DFT results

[r2SCAN] USbS (space group P4/nmm, no. 129) (remark: the magnetic order is undecided): largest atom-resolved magnetic moment = 2.54 μ_B, spontaneous magnetization = 0.44 T, absolute DOS spin polarization at E_F = 73 %, FM stabilisation energy against the most favourable competing order = 1 meV per magnetic atom
[r2SCAN] Ba₂Yb(BO₃)₂ (space group C2/m, no. 12): net magnetic moment μ = 0.00 Bohr magnetons per atom
[HSE06] strontium chromium osmium oxide (Sr₂CrOsO₆) (space group P4/mcc, no. 124): Heyd–Scuseria–Ernzerhof (HSE06) energy gap E_g = 2.05 eV
[r2SCAN+rVV10] NbTe₂I₂ (space group P-1, no. 2): enthalpy of formation = -0.47 eV atom⁻¹
[r2SCAN+rVV10] manganese iridium arsenide (MnIrAs) (space group P-62m, no. 189): net magnetic moment μ = 0.00 Bohr magnetons per atom
[r2SCAN] uranium hafnium tantalum carbide (UHfTa₂C₄) (space group P6₃/mmc, no. 194) (remark: the magnetic order is undecided): largest atom-resolved magnetic moment = 1.15 μ_B, spontaneous magnetization = 0.00 T, absolute DOS spin polarization at E_F = 0.0 %, FM stabilisation energy against the most favourable competing order = 0.0 meV per magnetic atom
[r2SCAN] Sr2OsIr3 (space group P63/mmc): enthalpy of formation = -0.15 eV atom⁻¹
[HSE06] SiHF₃ (space group Cmc2₁, no. 36): theoretical electronic band gap = 9.98 eV
[r2SCAN] intermetallic ZrIrBe (space group Pnma, no. 62): crystallographic density D_x = 10.92 g/cm^3, energy above the convex hull of competing phases = 48 meV atom⁻¹, atomization energy per atom = 6.33 eV atom⁻¹, density of states at the Fermi level = 0.59 per eV per atom
[HSEsol] Ag2CdSI2 (space group Cmc21): volume per atom = 30.7 A^3/atom
[r2SCAN] aluminum phosphide (AlP) (space group R3m, no. 160): net magnetic moment μ = 0.00 Bohr magnetons per atom
[r2SCAN+rVV10] NaSc2InS4 (space group P2/m): theoretical smallest direct gap = 0.41 eV
[r2SCAN] CaBe2Ge2-type UCo₂P₂: enthalpy of formation = -0.89 eV atom⁻¹
[r2SCAN] Li3(CN2)(OCN) (space group P3m1): net magnetic moment μ = 0.00 Bohr magnetons per atom
[r2SCAN+U fit to orders] magnesium scandium vanadium oxide (MgScV₂O₆) (space group P1, no. 1): spin-wave stiffness constant from a fit to the energies of magnetic configurations = 93 meV Å²
[r2SCAN] Fe8N (space group I4/mmm): largest atom-resolved magnetic moment = 3.02 μ_B, spontaneous magnetization = 2.43 T, absolute DOS spin polarization at E_F = 39 %; vs measured: ordered moment 2.8 μB (α'', powder, for Fe, 298 K, average over Fe sites, approximate, neutron diffraction), saturation magnetisation 2.3 T (α'' tetragonal, bulk)
[r2SCAN] zinc platinum oxide (ZnPt₃O₄) (space group Cmmm, no. 65), nonmagnetic calculation: G = 42 GPa, Young's modulus = 118 GPa
[HSEsol] cesium hafnium fluoride (Cs₂HfF₆) (space group Fm-3m, no. 225): net magnetic moment μ = 0.00 Bohr magnetons per atom
[r2SCAN+U] manganese iron fluoride (Mn₂Fe₃F₁₅) (space group C2/c, no. 15): enthalpy of formation = -2.69 eV atom⁻¹
[r2SCAN+rVV10] rubidium manganese telluride (Rb₂Mn₃Te₄) (space group Ccce, no. 68): volume per atom = 32.8 A^3/atom
[r2SCAN+rVV10] thallium tantalum sulfide (TlTaS₃) (space group R-3, no. 148): theoretical smallest direct gap = 1.47 eV; vs measured: TlTaS3 (chain structure of edge-sharing double octahedra, Pnma): band gap 0.78 eV (powder, optical measurement)
[r2SCAN] sodium carbide (Na₂C₂) (space group P6₃/mmc, no. 194): enthalpy of formation = 0.22 eV atom⁻¹; vs measured: Na2C2 (I41/acd): formation enthalpy 17.18 kJ/mol (298 K)
[r2SCAN] barium scandium iridium oxide (Ba₂ScIrO₆) (space group Fm-3m, no. 225): crystallographic density D_x = 7.47 g/cm^3, energy above the convex hull of competing phases = -97 meV atom⁻¹, atomization energy per atom = 5.85 eV atom⁻¹, density of states at the Fermi level = 0.28 per eV per atom
[PBEsol] intermetallic Ti₂CuBe₃ (space group R-3m, no. 166): enthalpy of formation = -0.18 eV atom⁻¹
[r2SCAN] neptunium nickel boride (Np₃Ni₂₀B₆) (space group Fm-3m, no. 225) (remark: the magnetic order is undecided): net magnetic moment μ = 0.34 Bohr magnetons per atom
[r2SCAN+rVV10] chromium titanium vanadium oxide (CrTiV₂O₆) (space group R3, no. 146): crystallographic density D_x = 4.96 g/cm^3, energy above the convex hull of competing phases = 1 meV atom⁻¹, atomization energy per atom = 6.38 eV atom⁻¹
[r2SCAN] NaBaSeF (space group P4/nmm, no. 129): crystallographic density D_x = 4.42 g/cm^3, energy above the convex hull of competing phases = 38 meV atom⁻¹, atomization energy per atom = 4.26 eV atom⁻¹
[HSE06] cesium manganese fluoride (Cs₂MnF₅) (space group P4/mmm, no. 123): HSE06 band gap reduction on ferromagnetic spin alignment = 0.91 eV, HSE06 electronic gap with all magnetic moments aligned parallel = 3.25 eV
[HSE06] sodium cadmium selenide (Na₂CdSe₂) (space group Cc, no. 9): theoretical smallest direct gap = 2.11 eV, crystallographic density D_x = 3.98 g/cm^3, energy above the convex hull of competing phases = 5 meV atom⁻¹
[constrained RPA (on r2SCAN's bands without spin)] TiIBr₂ (space group C2/m, no. 12), bands: r2scan: on-site Coulomb repulsion U in the frontier d bands from constrained RPA = 3.3 eV, Hund's exchange J_H of the frontier d bands from constrained RPA = 0.39 eV, cRPA U/W ratio of the frontier d bands = 4.97, energy needed to transfer an electron from one ion to another, normalized by its orbitals' broadening from hopping = 2.85
[r2SCAN+rVV10] intermetallic SrCa (space group P-3m1, no. 164): crystallographic density D_x = 2.17 g/cm^3, energy above the convex hull of competing phases = 23 meV atom⁻¹, atomization energy per atom = 2.07 eV atom⁻¹, density of states at the Fermi level = 0.73 per eV per atom
[r2SCAN] Li₂Cr₂Si₂O₁₁ (space group R3, no. 146): net magnetic moment μ = 0.00 Bohr magnetons per atom